First-principles data

orthorhombic In4AlPSb4(010) surface [Imm2, No. 44], 11.2 Å film; DFT-HSE06; theoretical band gap: 0.96 eV
orthorhombic Rh3GeBi2(010) surface [Cmc21, No. 36], 10.1 Å film; DFT-HSE06; theoretical band gap: 0.00 eV
Ta3W5 [P4/mmm], (110) surface, 9.0 Å film; DFT-HSE06; theoretical band gap: 0.00 eV
orthorhombic ScGe3(001) surface [Cmcm, No. 63], 3.8 Å film; DFT-HSE06; theoretical band gap: 0.00 eV
cubic Ra2SrPtO6(110) surface [Fm-3m, No. 225], 6.1 Å film; DFT-HSE06 (remark: doubtful); theoretical band gap: 0.59 eV
CsCl-type LuCd(110) surface [Pm-3m, No. 221], 12.8 Å film; DFT-HSE06; theoretical band gap: 0.00 eV
tetragonal LaCrCl2F4 [I4/mmm, No. 139]; RS-DDH; theoretical band gap: 5.76 eV
rhombohedral SbSe2 [R-3m, No. 166], nanosheet, 2 layers; HSE06+D3(BJ); theoretical band gap: 0.00 eV
CdZnSSe [Pm], (010) surface, 18.1 Å film; DFT-HSE06; theoretical band gap: 2.46 eV [experiment: Cd0.5Zn0.5S0.5Se0.5 (wurtzite, P63mc): band gap 2.43 eV (film, 300 K, optical transmission)]
monoclinic Al5P2As2Sb(010) surface [Cm, No. 8], 6.0 Å film; WC; theoretical band gap: 0.28 eV
monoclinic Hf3Ta2S2Se8 [Cm, No. 8], nanosheet, 2 layers; rVV10; theoretical band gap: 0.00 eV
monoclinic Ta2NbCoWMo4 [Cm, No. 8]; DFT-r2SCAN; theoretical band gap: 0.00 eV